Computed values

Ag2SnSe2S (space group Cmc21) was studied in the study of doping limits (r²SCAN, against HSE06's band edges), where its lowest Fermi level attainable by p-type doping, referenced to the VBM equals -0.01 eV.
Within DFT-r2SCAN, Ge5Te6 (space group #12) is found to have a density ρ of 5.50 g/cm3, a formation energy ΔEcp relative to the most competing phases of 59 meV per atom and an E_coh per atom of 3.00 eV per atom.
ZnHgCa2S4 (space group #121) was studied in DFT-r2SCAN, where its density ρ equals 3.72 g/cm3, its formation energy ΔEcp relative to the most competing phases equals 216 meV per atom and its E_coh per atom equals 3.55 eV per atom.
Within DFT-r2SCAN, the (111) surface of Y16TiRh15 (space group Fm-3m) is found to have a γ_surf of 1.32 J/m^2.
Within derived from HSE06, and from the study of self-trapping (r²SCAN, with the carrier's self-interaction removed), with any spin-orbit correction, ScBiCa2O6 (space group #14) is found to have a calculated band gap (including any spin-orbit correction) minus the self-trapped hole level depth of 2.42 eV.
AlGaP2 (space group #115) was studied in G₀W₀@r²SCAN (with r²SCAN's spin-orbit coupling added), where its calculated smallest direct gap from G0W0 with spin-orbit coupling equals 2.55 eV and its calculated minimum direct gap minus fundamental gap from G0W0 with spin-orbit coupling equals 0.09 eV.
Within r²SCAN+rVV10, GaBiO3 (space group #161) is found to have an E_f of -1.72 eV per atom.
Within the study of a defect in HSE06 (with r²SCAN+rVV10's lattice and size correction), a substitutional Sn impurity at the Bi site (Sn(Bi)) in Bi4Te3Se3 (space group #160) is found to have an EC − ED (HSE06) of 0.19 eV, an acceptor transition level of the defect above the valence band maximum (HSE06) of 0.46 eV and a HSE06 ionization energy of the deepest defect level, measured from the nearer band edge of 0.19 eV.
Within DFT-HSE06, TiZnCu2Se4 (space group #31) is found to have a calculated energy band gap of 1.61 eV.
Within r²SCAN+rVV10, a Sc2GeN(21-30) slab (space group #194) is found to have a work function Φ of 2.98 eV.
Within the study of adsorption in HSE06+D4 (starting from r²SCAN's structures), a UK4O5(001) slab (space group #87) (slab: large) is found to have a HSE06-D4 adsorption energy of CO of -1.00 eV.
Ca2OTe (space group #129) was studied in r²SCAN+rVV10, where its shear modulus G equals 23 GPa and its Young's modulus (Y) equals 60 GPa.
Pt5Mn (space group #65) was studied in DFT-r2SCAN, where its E_f equals -0.36 eV per atom.
Within r²SCAN+rVV10, LSO (lutetium oxyorthosilicate) is found to have a shear modulus G of 69 GPa and a Young's modulus (Y) of 169 GPa. Experimentally, it has a shear modulus of 71 GPa (polycrystal, 295 K, impulse excitation) and a Young's modulus of 176 GPa (polycrystal, 295 K, impulse excitation).
Within r²SCAN, averaged at 300 K, over all directions, ZnLa2O4 (space group #62) is found to have an average effective mass of holes of 2.80 m0.
Within DFT-r2SCAN, Ga2Co3Ge (space group #65) is found to have a largest atomic magnetic moment of 0.76 μB, a net magnetization of 0.32 T, an absolute spin polarisation at the Fermi level of 24 % and an energy by which FM order is favored over the best competing order of 18 meV per magnetic atom.